First-principles data

According to PET-MAD-S 1.6 (machine-learned potential), ordered NaBeAs0.5Sb0.5 in P-6m2, hexagonal has an energy of formation of -0.4 eV per atom.
According to vdW-DF-cx, BiInO2S in I4mm (remark: doubtful: the gap is so narrow that the bands may be inverted) has a hole mass (harmonic mean over directions) of 0.872 m_e.
At the LDA level, PtNi2Si6 in I4/mmm (at 4.5 GPa) shows a density of states within about 0.2 eV of the Fermi level of 0.283 states/eV per atom.
According to RPBE, ordered Mg0.5Zn0.5O in R3m, rhombohedral ((0001)-plane biaxial strain: +2.4%) has an energy relative to the unstrained cell of 9.973 meV/atom and a mean in-plane stress, positive in tension of 5.242 GPa.
At the PET-MAD-S 1.6 (machine-learned potential) level, Au4Li in R-3m, rhombohedral (remark: without LO-TO splitting) shows a top optical phonon of 408 cm⁻¹.
At the LDA level, WMoSe2Te2 in P3m1 (remark: doubtful: it includes the strain energy of another functional's geometry) shows an energy of formation of -0.4 eV per atom.
At the MACE-MPA-0 (machine-learned potential) level, In2GaAlO6 in R3 shows a shear modulus (Hill average) of 81.03 GPa, a Young's modulus (Hill average) of 211.3 GPa, an elastic constant C11 of 309.3 GPa, an elastic constant C12 of 138.9 GPa, an elastic constant C13 of 107.4 GPa and an elastic constant C33 of 293.8 GPa.
In the lab, SrTiO3 (Pm-3m) shows a highest zone-centre phonon of 546.1 cm⁻¹ (cubic perovskite, single crystal, 300 K, FTIR reflectivity). At the r²SCAN level, cubic strontium titanium oxide in Pm-3m, cubic (remark: without LO-TO splitting) shows a top optical phonon of 547 cm⁻¹.
At the PBEsol level, TaVSe5 in I4mm, tetragonal (at 2 gigapascals) shows a volume of 35 Å³ per atom.
According to PBEsol, ordered PbS0.5Te0.5 in C2/m, monoclinic (uniaxial [001] strain of +3%) has a volume of 30 Å³ per atom.
According to LDA, Cu6SbAsSe8 in Amm2 (+0.75% biaxial strain in the (001) plane) has a calculated band gap of 0.0 eV.
According to r²SCAN, ordered Ge0.25Si0.75O2 in C2/m, monoclinic has a lowest optical phonon at the zone centre (negative if imaginary) of 215.4 cm⁻¹, a mean electronic relative permittivity of 3.427 and a long-wavelength refractive index (mean over directions) of 1.851.
According to PBE, Sr2ZrVS6 in P-3m1, trigonal has a density of 3.674 g/cm³, a mean distance to the nearest neighbour of 2.562 Å, a lattice constant a of 6.697 Å, a lattice constant c of 5.931 Å and a mean distance from the V site to its 6 nearest neighbours of 2.402 Å.
At the PBEsol level, yttrium metaborate in Ibam, orthorhombic ((100)-plane biaxial strain: -1.2%) shows a hole mass (harmonic mean over directions) of 2.498 m_e, an energy relative to the unstrained cell of 3.652 meV/atom and a mean in-plane stress, positive in tension of -5.124 GPa.
At the PBEsol level, HfZrO4 in Pc shows a volume of 12 Å³ per atom.
According to GFN1-xTB (tight binding), Ga3AlAs4 in I-42m has a volume of 23 Å³ per atom.
At the PET-OMat-S (machine-learned potential) level, TiTaSi4 in Pm, monoclinic shows an energy relative to the P21/m order with 67% unlike pairs of 1.557 meV/atom.
As measured, LaLuO3 (perovskite, Pnma) has a static permittivity of 22 (single crystal). According to LDA, lanthanum lutetium oxide in P3m1, trigonal has a static permittivity of 20.
According to PBE, MnHg2S3 in I-4m2 has a net moment of 0.0 μB per atom.
According to SevenNet-l3i5 (machine-learned potential), Mg2Al5 in I4/mmm has a volume of 18 Å³ per atom.
At the PBEsol level, Ag7In5 in Imm2, orthorhombic shows a density of states within about 0.4 eV of the Fermi level of 0.259 states/eV per atom.
At the PBEsol level, WCu5 in P6322, hexagonal shows a volume of 12 Å³ per atom.
At the PBEsol level, gamma′-Cu3Al (+1% biaxial strain in (010), no Poisson relaxation) shows a density of states within about 0.2 eV of the Fermi level of 0.332 states/eV per atom.
At the PET-OMat-S (machine-learned potential) level, ordered In0.4Ga0.6P in R3m, rhombohedral shows a volume of 23 Å³ per atom.
At the PET-OMat-S (machine-learned potential) level, AsBNP in P3m1, trigonal shows a volume of 14 Å³ per atom.
According to PBE, AuGaTe2 in R-3m has an energy of formation of -0.1 eV per atom.
At the PBE level, KCr2As2 in I4/mmm, tetragonal shows a density of states within about 0.2 eV of the Fermi level of 0.434 states/eV per atom, a spin polarisation near the Fermi level of -34.09 % and a largest spin moment on one atom of 2.410 μB.
According to LDA, ordered W0.75Mo0.25Se1.5Te0.5 in Pmm2, orthorhombic (uniaxial [001] strain of -2%) has a hole mass (harmonic mean over directions) of 0.650 m_e.
According to PBEsol, La2NiSiSe6 in P4/mmm has a density of states within about 0.2 eV of the Fermi level of 0.405 states/eV per atom.
At the PBEsol level, an ultrathin sheet of tin(II) selenide shows a mean distance to the nearest neighbour of 2.687 Å, a height between the outermost atoms of 2.710 Å, a lattice constant a of 4.238 Å, a lattice constant b of 4.238 Å and a mean distance from the Sn site to its 3 nearest neighbours of 2.875 Å.
In the lab, CuCl (F-43m) shows a density of 4.14 g/cm³ (nantokite, measured specific gravity) and a = 5.41 Å (zincblende (B3), 298 K). At the PBE level, zinc-blende CuCl in F-43m shows a density of 4.084 g/cm³, a mean distance to the nearest neighbour of 2.356 Å, a lattice constant a of 5.440 Å and a mean distance from the Cl site to its 4 nearest neighbours of 2.356 Å.
At the PBE+D3 level, Ga6Se5S in Cm, monoclinic shows a hole mass (harmonic mean over directions) of 0.234 m_e.